Simulation summary

When NaSrP (P-62m, hexagonal) (+0.5% (0001) biaxial strain) is calculated with DFT-PBE, the cell volume per atom is 25.8 Å3/atom. When NaLiCu<sub>2</sub>Se<sub>2</sub> (Immm, orthorhombic) (-1% (001) biaxial strain) is calculated with DFT-PBEsol, the strain energy E<sub>s</sub> is 0.498 meV atom⁻¹ and the avg. in-plane stress (+ = tension) is -0.322 GPa. We ran DFT-PBE on alpha-GeTe (R3m) (+1.5% biaxial strain in the (0001) plane) (remark: doubtful) and found that its conduction-band effective mass is 0.18 m_0. When Ca3CSe (Pm-3m) is calculated with PET-OMat-S (machine-learned potential), the lowest zone-centre optic mode frequency (negative when imaginary) is -30.70 cm-1. When Zr6CN5 (P2/m) (+3.6% uniaxial strain along [100]) is calculated with DFT-PBEsol, the near-Fermi-level density of states (DOS, window half-width ≈ 0.4 eV) is 0.300 states/eV per atom, the strain energy E<sub>s</sub> is 17.60 meV atom⁻¹ and the uniaxial stress (+ tensile, − compressive) is 13.22 GPa. When TlIn3As4 (P3m1) is calculated with SevenNet-0 (machine-learned potential), the lowest zone-centre optic mode frequency (negative when imaginary) is 27.67 cm-1. When B20 ruthenium monosilicide is calculated with DFT-r2SCAN, the VRH shear modulus G is 112.4 GPa, the Hill-averaged Young's modulus is 288.5 GPa, the C<sub>11</sub> is 321.2 GPa, the C<sub>12</sub> is 172.3 GPa and the C<sub>44</sub> is 148.2 GPa. We ran DFT (LDA) on Au2Ag3Cu3 (P4mm) (remark: doubtful) and found that its near-Fermi-level density of states (DOS, window half-width ≈ 0.2 eV) is 0.228 states/eV per atom. We ran DFT-PBE on Zn3Sn2Se2Te3 (I4mm) (at 2 GPa) and found that its cell volume per atom is 25.0 Å3/atom. When VTaCSi (R3m) is calculated with DFT-PBEsol, the near-Fermi-level density of states (DOS, window half-width ≈ 0.2 eV) is 0.901 states/eV per atom and the Fermi-surface average of v<sub>F</sub> is 3.487 10⁵ m/s. When nickel oxide (NiO) (R-3m, rhombohedral) is calculated with AM05, the VRH shear modulus G is 74.77 GPa, the Hill-averaged Young's modulus is 201.9 GPa, the C<sub>11</sub> is 327.6 GPa, the C<sub>12</sub> is 171.1 GPa, the C<sub>13</sub> is 187.7 GPa and the C<sub>33</sub> is 273.9 GPa. In the lab, it shows a shear modulus of 89.5 GPa (trigonal, single crystal, 300 K, Hill average from single-crystal constants, ultrasonic pulse) and a Young's modulus of 231.9 GPa (single crystal, 298 K, Voigt-Reuss-Hill average of measured pseudocubic elastic constants). We ran HSE03 on Ge<sub>3</sub>CO<sub>8</sub> (C2, monoclinic) (lattice fixed to that of Si<sub>3</sub>CO<sub>8</sub>) and found that its theoretical bandgap is 5.14 eV. When AlAsO4 (I-4) (-1.6% biaxial strain in the (001) plane) is calculated with DFT-PBEsol, the strain energy E<sub>s</sub> is 1.159 meV atom⁻¹ and the avg. in-plane stress (+ = tension) is -0.478 GPa. We ran EAM (force field) on CuAl (P4/mmm, tetragonal) (lattice fixed to that of TiAl) and found that its lowest zone-centre optic mode frequency (negative when imaginary) is 81.44 cm-1. When CdMnTe<sub>2</sub> (R-3m, rhombohedral) is calculated with RPBE, the net magnetic moment μ is 0.00 μ_B/atom. When double perovskite cesium silver indium bromide (Fm-3m, cubic) (at a pressure of 1.5 GPa) is calculated with DFT-r2SCAN, the theoretical bandgap is 0.53 eV. Experiment gives Cs2AgInBr6 (Fm-3m) at ambient pressure an optical gap of 2.36 eV (powder, diffuse reflectance).